Calculations on the (11-20) surface of HgZnTe2 (space group R3m) (6.6 Å film) with GGA-PBE yield a VBM depth below vacuum of 4.96 eV.

Calculations on cubic ZnAl₂S₄ (space group Fd-3m) with GGA-PBE yield a computed E_gap of 2.49 eV. In the lab, ZnAl2S4 (Fd-3m) shows a band gap of 3.5 eV (single crystal, 300 K, optical absorption edge).